Computed values

FeCdSi5 [Ama2, No. 40] by optPBE-vdW => average volume per atom 16.2 A^3/atom
Na5AgAs2 [R-3m, No. 166] by r²SCAN => average volume per atom 23.4 A^3/atom
MgCl2 [Fm-3m] by GGA-PBEsol => average volume per atom 20.7 A^3/atom [measured: MgCl2 (P-3m1): volume 22.68 Å³/atom (diffraction)]
CClP [I4mm, No. 107] by HSE06+D3 => average volume per atom 35.3 A^3/atom
YScNb3C4 [Cm], -1.2% biaxial strain in the (001) plane by PET-OMAD-S (machine-learned potential) => average volume per atom 13.1 A^3/atom
S [P4_2/mnm, No. 136], at 4 GPa by vdW-DF-C09 => average volume per atom 19.2 A^3/atom [measured: S (Fddd) at ambient pressure: volume 25.32 Å³/atom (diffraction)]
Ga2B2As3Sb [P3m1, No. 156] by HSE06 => average volume per atom 19.2 A^3/atom
CuInSnTeSe3 [P1], +2.4% uniaxial strain along [010] by r²SCAN => average volume per atom 28.6 A^3/atom
BaInSiF [P4/nmm, No. 129] by LDA => average volume per atom 22.4 A^3/atom
Au2Al2S3Te [C2, No. 5] by GGA-PBEsol (remark: doubtful: two programs disagree under PBEsol) => average volume per atom 22.4 A^3/atom
Pd [Fm-3m, No. 225], +1.5% biaxial strain in the (111) plane by AM05 => average volume per atom 14.7 A^3/atom [measured: unstrained Pd (Fm-3m): volume 14.75 Å³/atom (diffraction)]
Cs2TaOBr5 [I4mm], at 6 GPa by GGA-PBEsol => average volume per atom 26.1 A^3/atom
FeB-type ZrGe by r²SCAN => average volume per atom 18.8 A^3/atom
NiCu5 [Cmmm, No. 65], at 5 GPa by HISS => average volume per atom 11.2 A^3/atom
C8H7BrO2Ru [P-1, No. 2] by vdW-DF2 => average volume per atom 12.5 A^3/atom [measured: volume 12.71 Å³/atom (298 K, diffraction)]
NiCu6Al [P4/mmm, No. 123] by r2SCAN+rVV10 => average volume per atom 11.4 A^3/atom